formula & symmetry & case & theory & remark & result & expt. \\
\hline
CdZnSeTe & R3m, no. 160 & +0.5% uniaxial strain along [1-100] & PET-MAD-S 1.6 (machine-learned potential) & - & volume 29 Å³ per atom & - \\
Cd$_{2}$SSe & P4/mmm, no. 123 & - & r2SCAN+rVV10 & doubtful: it includes the strain energy of another functional's geometry & formation energy -0.7 eV per atom & - \\
TaMoSe4 & - & sheet, +1.2% biaxial strain in its plane & PBEsol & - & mean distance to the nearest neighbour 2.549 Å; height between the outermost atoms 3.315 Å; shortest distance from Ta to its first shell of neighbours 2.570 Å; longest distance from Ta to its first shell of neighbours 2.582 Å & - \\
Al$_{3}$P$_{2}$As & P3m1, no. 156 & - & MACE-MPA-0 (machine-learned potential) & - & elastic constant C44 36.33 GPa; Poisson's ratio (Hill average) 0.307; Vickers hardness (empirical estimate) 6.203 GPa; longitudinal speed of sound in a polycrystal 7.250 km/s; transverse speed of sound in a polycrystal 3.828 km/s; elastic Debye temperature 458.2 K & - \\
NiAgCu$_{2}$ & I-4m2, no. 119 & - & SCAN & - & density of states within about 0.2 eV of the Fermi level 0.455 states/eV per atom; mean Fermi velocity 5.942 10⁵ m/s & - \\
Mg$_{3}$N$_{2}$O$_{8}$ & P2$_{1}$/c, no. 14 & - & PBEsol & doubtful: it includes the strain energy of another functional's geometry & formation energy -1.3 eV per atom & - \\
Ga$_{3}$Al$_{5}$N$_{3}$As$_{5}$ & Cm, no. 8 & - & PET-OMat-S (machine-learned potential) & - & shear modulus (Hill average) 40.35 GPa; Young's modulus (Hill average) 102.8 GPa; Poisson's ratio (Hill average) 0.273; longitudinal speed of sound in a polycrystal 5.578 km/s; transverse speed of sound in a polycrystal 3.116 km/s; elastic Debye temperature 387.1 K & - \\
FeB-type MnB & Pnma & +2% uniaxial strain along [100] & PBE & - & longest distance from Mn to its first shell of neighbours 2.219 Å; mean transverse strain -0.508 % & - \\
alpha-BeI$_{2}$ & - & -0.8% uniaxial strain along [001] & MACE-MPA-0+D3(BJ) (machine-learned potential) & - & volume 32 Å³ per atom & unstrained BeI2 (Ibam): volume 34.29 Å³/atom (diffraction) \\
Pb$_{2}$CuWSe$_{6}$ & I4/m, no. 87 & - & PET-MAD-S 1.6 (machine-learned potential) & - & volume 24 Å³ per atom & - \\
NbReS$_{2}$Se$_{2}$ & R3m, no. 160 & +2% biaxial strain in the (0001) plane & revTPSS & - & calculated band gap 0.0 eV & - \\
Ca$_{3}$PH$_{3}$ & Pm-3m, no. 221 & on the lattice of Ca3PF3 & PBE & - & hole mass (harmonic mean over directions) 1.228 m_e & - \\
RbLiTe$_{2}$ & P6$_{3}$/mmc, no. 194 & - & PBE & - & volume 39 Å³ per atom & - \\
rock-salt NaCl & Fm-3m, no. 225 & - & PET-OMat-S (machine-learned potential) & - & volume 23 Å³ per atom & volume 22.43 Å³/atom (diffraction) \\
Cd4Sb2Se & P-6m2 & - & LDA & - & volume 32 Å³ per atom & - \\
LaY & P3m1, no. 156 & +2.25% shear strain between [1-100] and [11-20] & MS2 & - & density of states within about 0.2 eV of the Fermi level 1.540 states/eV per atom & - \\